{"compound": "Ca4PI5", "space_group": "C2/m", "method": "r²SCAN", "remark": "without LO-TO splitting", "highest phonon wavenumber at q = 0 (without LO–TO splitting) [cm⁻¹]": 268}
{"compound": "FeCdSn2SbAs3", "space_group": "Cm", "method": "HSEsol", "remark": "not the ground state", "magnetic moment per atom [μB per atom]": 0.50}
{"compound": "L12 Ru3Nb", "system": "+2% uniaxial strain along [001]", "method": "HSE", "computed bandgap energy [eV]": 0.00, "experimental value": "unstrained Ru3Nb (phase not stated): band gap = 0 eV (a metal, no gap)"}
{"compound": "intermetallic TiCrRu5Ir", "space_group": "Amm2", "system": "at 4 GPa", "method": "TM", "volume [Å³ per atom]": 13.4}
{"compound": "Cs3SbF6", "space_group": "R3", "method": "HSE", "computed bandgap energy [eV]": 5.87}
{"compound": "TiP2O6F2", "space_group": "P-3m1", "system": "+1.5% biaxial strain in the (0001) plane, other dimensions held", "method": "rVV10", "computed bandgap energy [eV]": 2.16}
{"compound": "strontium copper oxide SrCuO2", "space_group": "P4/mmm", "system": "on the lattice of CaCuO2", "method": "r²SCAN", "remark": "without LO-TO splitting", "highest phonon wavenumber at q = 0 (without LO–TO splitting) [cm⁻¹]": 581, "experimental value": "unstrained SrCuO2 (Cmcm): highest zone-centre phonon = 580 cm⁻¹ (single crystal, polarized far-infrared reflectivity fit)"}
{"compound": "Mg5SrN2Sb2", "space_group": "I4/mmm", "method": "vdW-DF-cx", "remark": "doubtful: it includes the strain energy of another functional's geometry", "ΔHf [eV per atom]": -0.82}
{"compound": "intermetallic HfTi2Re", "space_group": "Immm", "method": "HSE", "computed bandgap energy [eV]": 0.00}
{"compound": "CaAgKSeS", "space_group": "P-1", "method": "r2SCAN+D3(BJ)", "harmonic mean of the directional hole effective masses [m₀]": 2.085}
{"compound": "montroydite (HgO)", "space_group": "Pnma", "system": "-2% biaxial strain in the (001) plane", "method": "HSE06+D3", "volume [Å³ per atom]": 16.9, "experimental value": "unstrained HgO (Pnma): volume = 16.07 Å³/atom (diffraction)"}
{"compound": "ruthenium lithium silicide Ru3LiSi2", "space_group": "P4/mmm", "method": "HSE", "computed bandgap energy [eV]": 0.00}
{"compound": "Pb2SSe", "space_group": "C2/m", "system": "-3% biaxial strain in the (001) plane", "method": "PET-OMAD-S (machine-learned potential)", "volume [Å³ per atom]": 26.2}
{"compound": "niobium vanadium carbide NbV3C4", "space_group": "Pmmm", "method": "HISS", "computed bandgap energy [eV]": 0.00}
{"compound": "silver metaborate", "space_group": "C2/c", "method": "r2SCAN+D3(BJ)", "effective mass of electrons [m₀]": 0.69}
{"compound": "Sn5STe4", "space_group": "C2/m", "method": "SevenNet-l3i5 (machine-learned potential)", "remark": "without LO-TO splitting", "highest phonon wavenumber at q = 0 (without LO–TO splitting) [cm⁻¹]": 142}